First-principles data

| crystal | space group | case | functional | remark | result | experimental value |
|---|---|---|---|---|---|---|
| 1T-vanadium ditelluride | - | -4.5% biaxial strain in the (0001) plane, other dimensions held | r²SCAN+rVV10 | - | net magnetic moment 0.4 μB/atom | - |
| COSe | No. 160 | - | r²SCAN+rVV10 | - | volume 22 Å³/atom | - |
| Nb4CN | No. 119 | - | r²SCAN+SOC | - | volume 14 Å³/atom | - |
| PbN3Cl | No. 11 | +2.4% uniaxial strain along [001] | r2SCAN meta-GGA | - | lattice constant a 5.406 Å; lattice constant b 4.192 Å; lattice constant c 7.780 Å; density 5.457 g/cm³; mean distance to the nearest neighbour 1.845 Å; shortest distance from Cl to its first shell of neighbours 2.968 Å | - |
| MnRuCoAl | F-43m | - | DFT (PBEsol) | - | elastic constant C12 199.6 GPa; elastic constant C44 156.6 GPa; largest spin moment on one atom 2.530 μB; Poisson's ratio (Hill average) 0.324; longitudinal speed of sound in a polycrystal 6.442 km/s; transverse speed of sound in a polycrystal 3.288 km/s | - |
| Ba2GeSe4 | No. 40 | -0.8% biaxial strain in the (001) plane | PET-OMAD-S (machine-learned potential) | - | volume 31 Å³/atom | unstrained Ba2GeSe4 (P21/m): volume = 30.72 Å³/atom (diffraction) |
| AuCa2As | No. 225 | - | r2SCAN meta-GGA | - | density 6.180 g/cm³; mean distance to the nearest neighbour 3.132 Å; lattice constant a 7.233 Å; mean distance from the As site to its 8 nearest neighbours 3.132 Å | - |
| HgCdSe2 | No. 8 | - | r²SCAN+SOC | - | formation energy -0.5 eV/atom | - |
| Ni4TeS3 | No. 6 | - | optB88-vdW | - | density of states within about 0.2 eV of the Fermi level 0.732 states/eV per atom | - |
| ZnCu6Ni | No. 123 | - | optB88-vdW | - | density of states within about 0.2 eV of the Fermi level 0.341 states/eV per atom | - |
| Cd3BeSTe3 | No. 156 | - | DFT (PBEsol) | without LO-TO splitting | highest zone-center phonon frequency 483 cm-1 | - |
| GaAlP2 | No. 115 | 4 + 4 superlattice | DFT (PBEsol) | - | volume 20 Å³/atom | - |